| formula | symmetry | case | theory | remark | result | measured |
|---|---|---|---|---|---|---|
| B11 AgTi | - | - | r2SCAN | - | density of states within about 0.2 eV of the Fermi energy 0.492 states/eV per atom; modulus of rigidity (Hill average) 46.59 GPa; polycrystalline Young's modulus (Hill) 123.1 GPa; C11 215.9 GPa; C12 39.47 GPa; C13 91.07 GPa | - |
| Zn3Mg2S4Se | Imm2, no. 44 | - | r2SCAN | doubtful | harmonic average of the effective mass of holes over crystal directions 0.564 mₑ | - |
| Zr3Pt3Al2Ga | Amm2 | - | MACE-MPA-0 (machine-learned potential) | - | volume 18 Å³/atom | - |
| Ga2Co2Ir2MnHf | P-4m2, no. 115 | - | mBEEF | - | total magnetic moment per atom 0.6 μB/atom | - |
| ZrAl2O5 | Cmcm, no. 63 | - | r2SCAN | - | vt (polycrystal) 4.295 km s⁻¹; ΘD (elastic) 639.7 K | - |
| Rh8Fe2NbZrMg4 | I4/mmm, no. 139 | - | PBEsol | doubtful: the average over energy may be far from the value at the Fermi level itself, and can even change the other way | density of states within about 0.4 eV of the Fermi energy 0.483 states/eV per atom; spin polarization P close to the Fermi level -40.90 % | - |
| Pt4TaS7Se3 | P3m1, no. 156 | - | r²SCAN+D3(BJ) | - | density of states within about 0.4 eV of the Fermi energy 0.192 states/eV per atom | - |
| Sn2Cu2AgAu2 | C2/m, no. 12 | - | PBEsol | - | formation energy from the elements 0.0 eV atom⁻¹ | - |
| Pt3Si | C2/m, no. 12 | -3% (100) biaxial strain | r2SCAN | - | density of states within about 0.2 eV of the Fermi energy 0.275 states/eV per atom; strain energy per atom 24.86 meV atom⁻¹; mean in-plane stress σ∥ (positive = tensile) -7.903 GPa | - |
| NiPd4Ru4 | I4/mmm, no. 139 | uniaxial ε_[001] = +3%, ε⊥ = 0 | PBEsol | - | reflectance at 589 nm 76.63 %; index of refraction at 589 nm 2.618; imaginary refractive index (589 nm) 5.633; index of refraction at 193 nm 0.730; imaginary refractive index (193 nm) 2.024 | - |
| KB2BiO6 | R-3 | - | r2SCAN | - | modulus of rigidity (Hill average) 31.12 GPa; polycrystalline Young's modulus (Hill) 78.89 GPa; C11 150.2 GPa; C12 37.07 GPa; C13 34.86 GPa | - |
| Nb3P2 | P4/mbm, no. 127 | - | OFR2 | - | density of states within about 0.2 eV of the Fermi energy 0.662 states/eV per atom | - |
| Nb6C | P-31m, no. 162 | - | PBEsol | - | formation energy from the elements 0.0 eV atom⁻¹ | - |
| MgBi2O4 | C2/m | on the lattice of CdBi2O4 | r²SCAN+rVV10 | doubtful | harmonic average of the effective mass of holes over crystal directions 1.008 mₑ | - |
| Co5Ti | F-43m, no. 216 | +1.5% (001) biaxial strain | r2SCAN | doubtful | total magnetic moment per atom 1.3 μB/atom | - |
| chalcopyrite GaCuS2 | - | -3.6% (110) biaxial strain | HSE06 | - | cell length a 5.343 Å; unit cell dimension c 10.15 Å; ρ 4.532 g/cm^3; mean nearest-neighbour distance 2.260 Å; shortest bond length from S to its first coordination sphere 2.254 Å; longest center-to-vertex distance in the S coordination polyhedron 2.303 Å | unstrained GaCuS2 (gallite, I-42d): density 4.35 g/cm³ (calculated from X-ray cell); unstrained GaCuS2 (I-42d): a = 5.355, c = 10.485 Å |